PET-MAD-S 1.6 (machine-learned potential) gives ZrVCN in P4/mmm, tetragonal a compression modulus of 260 GPa.
MACE-MPA-0+D3(BJ) (machine-learned potential) gives TiNiGe half-Heusler a compression modulus of 149 GPa.
SevenNet-0 (machine-learned potential) predicts that Nb2AgCu3 in P3m1, trigonal has a compression modulus of 113 GPa.
MACE-MPA-0 (machine-learned potential) predicts that HfZrNb2O8 in P2/m, monoclinic has a compression modulus of 267 GPa.
PET-OMat-S (machine-learned potential) predicts that ScZn3Ag4 in Im-3m, cubic has a compression modulus of 77 GPa.
SevenNet-l3i5 (machine-learned potential) predicts that CuAu-ordered In0.5Ga0.5Sb has a compression modulus of 32 GPa.
When Ir (Fm-3m) is measured, the bulk modulus is 341 GPa (fcc, powder, 300 K, XRD in diamond-anvil cell). r²SCAN predicts that fcc Ir has a compression modulus of 365 GPa.
PET-OMAD-S (machine-learned potential) predicts that HfAgSn in P-62m, hexagonal has a compression modulus of 109 GPa.
PET-OMat-S+D3(BJ) (machine-learned potential) gives SiSSe in P3m1 (on the lattice of GeSSe) a compression modulus of 17 GPa.
PET-MAD-S 1.6 (machine-learned potential) predicts that Co2NCl in P-4m2, tetragonal has a compression modulus of 118 GPa.
When Mo (Im-3m) is measured, the bulk modulus is 261 GPa (fiber). GGA-PBE gives bcc Mo a compression modulus of 264 GPa.
As measured, SnTiO3 (R-3) has a bulk modulus of 23 GPa (synchrotron powder diffraction in a diamond anvil cell to 19 GPa). MACE-MPA-0 (machine-learned potential) predicts that SnTiO3 in Pm-3m, cubic (using the SnZrO3 cell parameters) has a compression modulus of 82 GPa.